First-principles data

Q: What does DFT-r2SCAN give for NbWMoSi6 [No. 42] (-2.4% (001) biaxial strain)?
A: The V/N is 13.2 A^3/atom.

Q: What does SevenNet-l3i5+D3(BJ) (machine-learned potential) give for Li2TaNbO6 [No. 5] (uniaxial [010] strain of +1.2%)?
A: The V/N is 12.0 A^3/atom.

Q: What does MACE-MPA-0 (machine-learned potential) give for Li2PtGa [F-43m]?
A: The V/N is 14.0 A^3/atom.
Experimentally, it has a volume of 13.97 Å³/atom (diffraction).

Task: estimate the MACE-MPA-0 (machine-learned potential) result for Zr3MoTi4Si8 [No. 25].
Answer: V/N 15.9 A^3/atom

Task: estimate the SevenNet-l3i5 (machine-learned potential) result for InGaAl2Se6 [No. 146].
Answer: V/N 22.9 A^3/atom

Q: What does PET-OMat-S (machine-learned potential) give for Mo2ZrCN2 [No. 139]?
A: The V/N is 11.0 A^3/atom.

Q: What does DFT-PBE give for ScAgOS [No. 119]?
A: The V/N is 16.4 A^3/atom.

Q: What does PET-OMat-S (machine-learned potential) give for AgIn2 [No. 140]?
A: The V/N is 25.4 A^3/atom.
In experiments on it, the volume is 22.17 Å³/atom (diffraction).